SiBr2Cl [C2/m], at 0.5 GPa by GW (G₀W₀@HSE06) => calculated minimum direct energy gap 7.191 eV
chalcopyrite ZnSiP2 [I-42d] by MS0 => calculated minimum direct energy gap 1.854 eV [lab value: smallest direct gap = 3.03 eV (80 K, thermoreflection)]
CuPS3 [P42/mnm] by DFT-HSE06 => calculated minimum direct energy gap 2.515 eV [lab value: band gap = 2.2 eV (298 K, UV-vis diffuse reflectance)]
NaScSeTe [R3m] by revPBE0 => calculated minimum direct energy gap 3.072 eV
Cd2Mg2STe3 [Cm], -3.6% biaxial strain in the (001) plane by DD-r2SCANH => calculated minimum direct energy gap 2.486 eV
NbFe2In [Fm-3m], -1% biaxial strain in the (110) plane by DFT-HSE06 => calculated minimum direct energy gap 1.606 eV, strain energy 4.042 meV per atom, average in-plane normal stress (+ tensile, − compressive) -4.735 GPa
Cu2Hg2Ga2TeS5 [P1] by DFT-HSE06 => calculated minimum direct energy gap 0.548 eV
Si2Sn [P3m1], +3.6% biaxial strain in the (0001) plane by DFT-HSE06 => calculated minimum direct energy gap 0.368 eV
AlNbO4 [P2/c], +2% biaxial strain in the (100) plane by evGW0@r2SCAN => calculated minimum direct energy gap 5.228 eV
rock-salt InN [Fm-3m], +1% uniaxial strain along [111] by DFT-r2SCAN => calculated minimum direct energy gap 1.167 eV [lab value: unstrained InN (wurtzite, P63mc): band gap = 0.7 eV (298 K, approximate)]
Al4PSb3 [I-42m] by DD-RSH-CAM => calculated minimum direct energy gap 1.655 eV
SrSnS3 [Pnma], on the lattice of CaSnS3 by vdW-DF2 => calculated minimum direct energy gap 0.689 eV
Al5C3N [P63mc] by HISS => calculated minimum direct energy gap 2.926 eV
beta-N4Si3 [P63/m], +3.38% shear strain between [0001] and [1-100] by DFT (LDA) => calculated minimum direct energy gap 4.372 eV [lab value: unstrained N4Si3 (c (cubic), Fd-3m): band gap = 4.8 eV]
HTeY [P63/mmc] by TASK => calculated minimum direct energy gap 2.506 eV
As2Mg [I4122], +3.6% shear strain between [110] and [001] by DSH => calculated minimum direct energy gap 1.526 eV
C3Ca3Se [Cmmm], +1% uniaxial strain along [010] by DFT-HSE06 => calculated minimum direct energy gap 1.077 eV, strain energy 1.073 meV per atom, longitudinal stress in uniaxial tension (+) or compression (−) 1.620 GPa
FLaS [Pnma] by DFT-HSE06 => calculated minimum direct energy gap 4.060 eV [lab value: FLaS (P4/nmm): band gap = 2.71 eV (powder, diffuse reflectance)]
BeMgS4Zn2 [P-42m] by DFT-PBEsol => calculated minimum direct energy gap 2.875 eV
RbB3S5 [P1] by HISS+SOC => calculated minimum direct energy gap 4.064 eV
AlH5K2 [P4/mmm] by vdW-DF3-opt1 => calculated minimum direct energy gap 2.549 eV
ScAl2GaN4 [Pmm2], on the lattice of YAl2GaN4 by r2SCANh => calculated minimum direct energy gap 3.742 eV
TeOCl2 [Pca21] by DD-r2SCANH+SOC => calculated minimum direct energy gap 4.168 eV
BaI6K2Sr [R3], -1% biaxial strain in the (0001) plane by WC => calculated minimum direct energy gap 4.084 eV
As4Ga3In [Pmm2], +1% biaxial strain in the (010) plane by DFT-HSE06 => calculated minimum direct energy gap 0.764 eV, strain energy 2.185 meV per atom, average in-plane normal stress (+ tensile, − compressive) 1.426 GPa [lab value: In0.25Ga0.75As (alloy, F-43m): band gap = 1.18 eV (film, strained on GaAs, optical measurement)]
CuS2Sc [I-42d], +1.12% shear strain between [001] and [110] by DD-PBE0 => calculated minimum direct energy gap 2.288 eV [lab value: unstrained CuS2Sc (P3m1): smallest direct gap = 2.3 eV (optical absorption)]
MgTe [F-43m], +1% uniaxial strain along [110] by DFT-HSE06 => calculated minimum direct energy gap 3.215 eV [lab value: unstrained MgTe (F-43m): band gap = 3.5 eV (quoted in the Experimental column of Table 1)]
CdO2S2Zn3 [C2] by DFT-HSE06 => calculated minimum direct energy gap 2.128 eV
Cu3N [Pm-3m] by DFT-r2SCAN => calculated minimum direct energy gap 0.817 eV [lab value: Cu3N (cubic anti-ReO3, Pm-3m): smallest direct gap = 1.68 eV (film, 300 K, FTIR transmission and reflection)]
AsCs3O4 [P63], on the lattice of Tl3AsO4 by DFT (LDA) => calculated minimum direct energy gap 3.075 eV
ZrGeO4 [Cmmm] by DD-r2SCANH => calculated minimum direct energy gap 3.768 eV
Al2PSb [Pmc21] by DFT-HSE06 => calculated minimum direct energy gap 1.474 eV